First-principles data

With rSCAN, we obtain for PbCdS2 (space group P3m1) a volume of 29.9 Å3/atom.
With DFT-LDA, we obtain for B$_{2}$AsSb (space group #115) (+1% equibiaxial strain in (001)) a volume of 15.7 Å3/atom.
Calculations on stishovite (SiO2) (space group P42/mnm) (at 2 GPa) with BKS (force field) yield a volume of 7.6 Å3/atom. Experiment gives SiO2 (P42/mnm) at ambient pressure a volume of 7.75 Å³/atom (diffraction).
Calculations on Ca2HgSb (space group Fm-3m) (+3% biaxial strain in the (111) plane) with GGA-PBEsol yield a volume of 28.0 Å3/atom.
With WC, we obtain for Pb$_{3}$VN$_{3}$ (space group #63) a volume of 18.3 Å3/atom.
Calculations on PtCoGeSi (space group #6) (+1.5% equibiaxial strain in (100)) with PET-OMAD-S (machine-learned potential) yield a volume of 13.9 Å3/atom.
With PET-MAD-S 1.6 (machine-learned potential), we obtain for TiSi$_{2}$O$_{6}$ (space group #5) a volume of 14.4 Å3/atom.
Calculations on FeCoNi (space group #44) (-0.5% axial strain in the [010] direction) with EAM (force field) yield a volume of 11.2 Å3/atom.
Calculations on B1 ZrN with r2SCAN+rVV10 yield a volume of 12.0 Å3/atom. When it is measured, the volume is 11.99 Å³/atom (diffraction).
With GGA-PBE, we obtain for Mg2PbAsBr3 (space group P4/mmm) a volume of 28.9 Å3/atom.
Calculations on PbGe4S5 (space group I4/mmm) with GGA-PBEsol yield a volume of 20.8 Å3/atom.
Calculations on AlB$_{6}$N$_{7}$ (space group #42) (pressurized to 4 GPa) with SevenNet-l3i5+D3(BJ) (machine-learned potential) yield a volume of 8.7 Å3/atom.
With GGA-PBE, we obtain for Ba$_{3}$HfZr$_{2}$O$_{9}$ (space group #123) a volume of 15.1 Å3/atom.
With PET-OMat-S (machine-learned potential), we obtain for ZrVN$_{2}$ (space group #123) a volume of 10.7 Å3/atom.
With GGA-PBE, we obtain for rock-salt AgBr (space group #225) a volume of 24.9 Å3/atom. In the lab, AgBr (Fm-3m) shows a volume of 24.04 Å³/atom (diffraction).
With GGA-PBEsol, we obtain for SnSi (space group Pmma) a volume of 26.6 Å3/atom.
Calculations on TaVN$_{2}$ (space group #187) (pressurized to 12 GPa) with SCAN yield a volume of 9.4 Å3/atom.
Calculations on Ag$_{2}$NiO$_{2}$ (space group #166) with GGA-PBE yield a volume of 12.4 Å3/atom. Experiment gives Ag2NiO2 (R-3m) a volume of 11.82 Å³/atom (diffraction).
Calculations on vacancy-ordered double perovskite Cs$_{2}$SnCl$_{6}$ with PW91 yield a volume of 34.1 Å3/atom. In experiments on it, the volume is 30.77 Å³/atom (diffraction).
Calculations on MgW (space group #65) with GGA-PBE yield a volume of 17.0 Å3/atom. Experimentally, MgW (P2/c) has a volume of 32.58 Å³/atom (diffraction).
Calculations on Sc$_{3}$V$_{3}$Tl$_{2}$C$_{2}$ (space group #115) (-0.5% equibiaxial strain in (110)) with PET-OMat-S (machine-learned potential) yield a volume of 16.1 Å3/atom.
With GGA-PBE, we obtain for HfNb5N6 (space group P-6m2) a volume of 11.0 Å3/atom.
Calculations on Cu2ZnSnSe4 (space group I-42m) (at 4 GPa) with GGA-PBEsol yield a volume of 21.5 Å3/atom. In experiments on Cu2ZnSnSe4 (I-42m) at ambient pressure, the volume is 22.93 Å³/atom (diffraction).
With r2SCAN+D3(BJ), we obtain for AuBiF4 (space group Cmmm) a volume of 18.7 Å3/atom.